Computed values

Task: estimate the PET-OMat-S (machine-learned potential) result for rhombohedral LaNaO₂ (R-3m, rhombohedral) (P = 10 GPa).
Answer: cell volume per atom 18 A^3/atom

Q: What does GGA-PBE give for YPtSn2 (P4/mmm)?
A: The cell volume per atom is 23 A^3/atom.

Q: What does GFN1-xTB (tight binding) give for In7AlN8 (Pm) (+0.5% biaxial strain in the (001) plane)?
A: The cell volume per atom is 17 A^3/atom.

Task: estimate the GGA-PBEsol result for rhombohedral TiBiFe₂O₆ (R3, rhombohedral).
Answer: cell volume per atom 11 A^3/atom

Q: What does GGA-PBEsol give for cubic LiMgIn₂ (F-43m, cubic)?
A: The cell volume per atom is 22 A^3/atom.

Task: estimate the GFN1-xTB (tight binding) result for rhombohedral PbSi₃CGe₃ (R3m, rhombohedral).
Answer: cell volume per atom 21 A^3/atom

Task: estimate the r²SCAN+D3(BJ) result for tetragonal CdSnO₂ (P4mm, tetragonal).
Answer: cell volume per atom 17 A^3/atom

Q: What does r²SCAN+D3(BJ) give for orthorhombic AlB₃N₄ (Imm2, orthorhombic) (P = 1 GPa)?
A: The cell volume per atom is 10 A^3/atom.

Q: What does PET-OMat-S (machine-learned potential) give for monoclinic In₂Ge₂O₇?
A: The cell volume per atom is 13 A^3/atom.
As measured, it has a volume of 12.54 Å³/atom (diffraction).

Task: estimate the PET-OMAD-S (machine-learned potential) result for trigonal Cd₄ZnHgSe₂Te₄ (P3m1, trigonal).
Answer: cell volume per atom 31 A^3/atom

Q: What does PBE+D3(BJ) give for LaIBr (P63mc)?
A: The cell volume per atom is 36 A^3/atom.

Q: What does r²SCAN give for tetragonal BaSrZr₂O₆ (P4/mmm, tetragonal)?
A: The cell volume per atom is 15 A^3/atom.